DFT results

LaZnSrBaTe4 [P2/m] | MS0 | DOS within ~0.2 eV of E_F 0.528 states/eV per atom
Bi5Ta3In [P6/mmm] | r2SCAN (remark: doubtful) | DOS within ~0.2 eV of E_F 0.509 states/eV per atom
AlCu5AgRh [Pmm2], +2.25% shear strain between [010] and [001] | PBEsol | DOS within ~0.2 eV of E_F 0.404 states/eV per atom | strain energy 1.019 meV/atom | shear stress τ 1.137 GPa
Co6NiGe [P-6m2], +1.5% biaxial strain in the (0001) plane | LDA | DOS within ~0.2 eV of E_F 1.270 states/eV per atom | DOS spin polarization near E_F -65.12 % | largest on-site spin moment 1.362 μB
Y3Sc3RhPbSi [P-6], -2.4% biaxial strain in the (0001) plane | AM05 (remark: doubtful: the average over energy may be far from the value at the Fermi level itself, and can even change the other way) | DOS within ~0.2 eV of E_F 1.065 states/eV per atom
NbTiVS6 [Cm], -2.25% uniaxial strain along [010] | TM | DOS within ~0.2 eV of E_F 0.402 states/eV per atom | DOS spin polarization near E_F 19.50 % | largest on-site spin moment 1.021 μB
InSn4AuSb4 [P2] | PBEsol | DOS within ~0.2 eV of E_F 0.493 states/eV per atom
In2AsSb [P4/nmm], started as Pmmn | LDA (remark: doubtful) | DOS within ~0.2 eV of E_F 0.344 states/eV per atom
Al4Nb2Lu [I4/mmm] | PBEsol | DOS within ~0.2 eV of E_F 0.494 states/eV per atom | G_VRH 79.74 GPa | aggregate Young's modulus Y (VRH) 196.2 GPa | C11 209.0 GPa | C12 96.28 GPa | C13 70.53 GPa
InPd2Sr [P63/mmc] | TASK | DOS within ~0.2 eV of E_F 0.423 states/eV per atom
HfFe4Pt [F-43m], spins parallel | r2SCAN | DOS within ~0.2 eV of E_F 0.795 states/eV per atom | DOS spin polarization near E_F -61.13 % | largest on-site spin moment 2.592 μB
B2 YZn | LDA | DOS within ~0.2 eV of E_F 1.167 states/eV per atom | mean Fermi velocity ⟨v_F⟩ 2.835 10⁵ m/s
NdSb2O4Cl [P4/mmm] | PBEsol (remark: doubtful: the average over energy may be far from the value at the Fermi level itself, and can even change the other way) | DOS within ~0.2 eV of E_F 0.777 states/eV per atom
Nb2Se [P4/nmm], +1% biaxial strain in the (001) plane | r2SCAN+D3(BJ) | DOS within ~0.2 eV of E_F 0.573 states/eV per atom | strain energy 4.040 meV/atom | average of the two in-plane principal stresses (tension taken as positive) 3.437 GPa
CuSc2GeO5 [P3m1] | revTPSS | DOS within ~0.2 eV of E_F 0.361 states/eV per atom | DOS spin polarization near E_F -17.58 % | largest on-site spin moment 0.371 μB
FeWV [P4/nmm] | TM (remark: doubtful) | DOS within ~0.2 eV of E_F 0.521 states/eV per atom | DOS spin polarization near E_F 5.47 % | largest on-site spin moment 2.149 μB
MnGe (manganese monogermanide) [P213], -3% uniaxial strain along [001] | PBEsol | DOS within ~0.2 eV of E_F 0.761 states/eV per atom | DOS spin polarization near E_F 11.11 % | largest on-site spin moment 1.885 μB | strain energy 9.635 meV/atom | uniaxial stress σ (positive in tension) -7.971 GPa; vs experiment: unstrained MnGe (B20, P213): ordered moment = 1.81 μB (for Mn, neutron powder diffraction)
Al4CuNiRh2 [Amm2], at 10 GPa | PBEsol | DOS within ~0.2 eV of E_F 0.364 states/eV per atom
TiSn2S2Te2Se2 [C2/m] | r2SCAN+D3(BJ) (remark: doubtful) | DOS within ~0.2 eV of E_F 0.215 states/eV per atom
PtNbS2Se2 [Pm], at 4 GPa | LDA | DOS within ~0.2 eV of E_F 0.473 states/eV per atom
Ga2NAs [R3m], +0.8% biaxial strain in the (0001) plane | PBEsol | DOS within ~0.2 eV of E_F 0.129 states/eV per atom | strain energy 1.248 meV/atom | average of the two in-plane principal stresses (tension taken as positive) 1.484 GPa
Pd2Ge3 [P63/mmc] | rev-vdW-DF2 | DOS within ~0.2 eV of E_F 0.389 states/eV per atom
CoFeNd2O6 [P4/mmm], at 10 GPa | revTPSS (remark: doubtful: the cells may be in different spin or electronic states, so their differences needn't come from the stated change) | DOS within ~0.2 eV of E_F 0.526 states/eV per atom | DOS spin polarization near E_F -7.18 % | largest on-site spin moment 2.836 μB
Sc3HfN4 [Cmmm], -1% uniaxial strain along [001] | TM | DOS within ~0.2 eV of E_F 0.141 states/eV per atom